Computed values

monoclinic SrCrO₄
functional: PBE+U
volume: 14.9 Å³/atom
measured: volume 14.26 Å³/atom (diffraction)

B19 MoPt
functional: HSE06+D3
lattice constant a: 4.397 Å
lattice constant b: 2.678 Å
lattice constant c: 4.879 Å
measured: a = 4.475, b = 2.729, c = 4.914 Å (on the paper's own axes)